DFT results

Na2CoN4O12 (space group P2_1/c) was studied in r²SCAN+U, where its volume equals 12.7 Å³/atom. Within r²SCAN+rVV10, Ba5Se4Br (space group Immm) is found to have a states at the Fermi level of 0.26 per eV per atom. C2H6N4NaO4P (space group C2/c) was studied in r²SCAN+rVV10, where its electrons per atom (filled shells, N 2p) equals 4.2, its band centre from the valence band top (filled shells, N 2p) equals -4.86 eV, its electrons per atom (filled shells, H 1s) equals 0.5 and its band centre from the valence band top (filled shells, H 1s) equals -7.29 eV. Within r²SCAN+rVV10 shifted to the HSE06 gap, BGSe (BaGa4Se7) (space group Pc) is found to have a refractive index at long wavelengths of 2.53, an electronic permittivity of 6.41, a refractive index at 589 nm of 2.71, a birefringence at long wavelengths of 0.060, a birefringence at 589 nm of 0.083 and an onset of direct absorption at 1 per μm of 2.79 eV. Measurements on it find a refractive index of 2.4699 (at 1970 nm, middle principal value, 298 K, prism). Within r²SCAN with spin–orbit coupling, Th6Mn23-type Fe23Y6 is found to have a spin magnetisation of 1.42 T. As measured, it has a saturation moment per atom of 1.3 μB. Within r2SCAN, the La-Zn-Sn compound La2Zn3Sn (space group Fmmm) is found to have a states at the Fermi level per eV per atom of its element (La 5d) of 1.07, a states at the Fermi level per eV per atom of its element (La 4f) of 0.083, a states at the Fermi level per eV per atom of its element (Zn 3d) of 0.009, a states at the Fermi level per eV per atom of its element (Sn 5s) of 0.010 and a states at the Fermi level per eV per atom of its element (Sn 5p) of 0.11. Li6UO6 (space group R-3m) was studied in r2SCAN, where its hole mass (in the ab plane) equals 4.2 m_e and its hole mass (along c) equals 2.2 m_e. In2Te2S (space group Imm2) was studied in HSE06, where its theoretical band gap equals 1.82 eV. Within HSE06, Bi2CoTiO6 (space group P21/c) is found to have a sizes of the largest moments within atomic spheres (Co) of 2.63 μB. Within r2SCAN, Rh4Ca2SbAs3 (space group P-4m2) is found to have a states at Fermi level with spin-orbit coupling of 0.49 per eV per atom. CoSc2O4 (cobalt scandium oxide) (space group Fd-3m) was studied in r²SCAN+U, where its volume equals 11.9 Å³/atom. La2Ti3O9 (space group I23) was studied in HSE06, where its theoretical band gap equals 3.46 eV.